Pb2ScBiO6 in R-3, #148 by HSE06+BSE → n at 589 nm including e–h interaction 2.643
Ca2Ag2AlSn3 in Cm, #8, at 0.5 GPa by r2SCAN+SOC → cell volume per atom 23.6 Å^3/atom
ZrNbSi2Bi2 in P4mm, -1.2% uniaxial strain along [001] by HSE06 → theoretical energy gap 0.00 eV
pyrite-type titanium dioxide in Pa-3, #205 by G0W0+BSE → 589 nm reflectivity 26.74 %, index of refraction n for 589 nm light 3.142; vs experimental value: TiO2 (anatase, I41/amd): refractive index = 2.554 (at 589 nm)
Co4Pt6Ni2CuAu3 in P1 by PBEsol → density of electronic states g(E) within roughly 0.4 eV on either side of the Fermi level 0.961 states/eV per atom, spin polarization near EF -53.02 %, maximum local spin moment 1.933 Bohr magnetons
Ag3P11 in Cm, #8, -3% biaxial strain in the (001) plane by SCAN → theoretical energy gap 0.94 eV
Ti in Im-3m by vdW-DF2 → cell volume per atom 17.8 Å^3/atom; vs experimental value: volume = 17.68 Å³/atom (298 K, diffraction)
SrReF6 in R-3m, #166, on the lattice of BaReF6 by DD-RSH-CAM → maximum local spin moment 1.910 Bohr magnetons
Rh3Pt2Ni in C2/m by r2SCAN → density of electronic states g(E) within roughly 0.2 eV on either side of the Fermi level 1.168 states/eV per atom, spin polarization near EF -2.78 %, G_VRH 119.2 GPa, Young's modulus E in the Hill approximation 308.1 GPa, maximum local spin moment 1.081 Bohr magnetons, Poisson's ratio (Voigt–Reuss–Hill average) 0.293
ordered SrZr0.5Hf0.5O3 in Fm-3m, #225, on the lattice of Sr2ZrTiO6 by LDA+U (remark: doubtful) → hole effective mass mh* harmonically averaged over directions 1.148 m_0
Lu5FeAg4 in P4/mmm by HSE06 (remark: doubtful) → ΔHf -0.25 eV per atom
ordered PbMgSe0.5Te1.5 in P-4m2, #115 by r2SCAN → effective mass of electrons 0.75 m_0
C14 TaCo2, +4.5% uniaxial strain along [11-20] by PBEsol+DMFT → largest lasting magnetic moment of any d shell in the paramagnetic regime 0.327 Bohr magnetons, max. instantaneous d moment 1.503 Bohr magnetons, quasiparticle mass renormalisation 1.403
HfTiAsSb in P63mc by PBEsol → cell volume per atom 20.3 Å^3/atom
Pt2Zn4InSi in P-6m2, #187 by r2SCAN → crystallographic density Dx 10.07 g/cm^3, average nearest-neighbor distance 2.558 Å, lattice parameter a 4.349 Å, lattice parameter c 7.997 Å, ⟨dNN⟩ (In site, 3-fold coordination) 2.511 Å
Ni2AuSn in Amm2, #38 by SOGGA → 589 nm reflectivity 48.95 %, index of refraction n for 589 nm light 2.533, extinction coefficient at 589 nm 2.714, index of refraction n for 193 nm light 1.505, extinction coefficient at 193 nm 2.127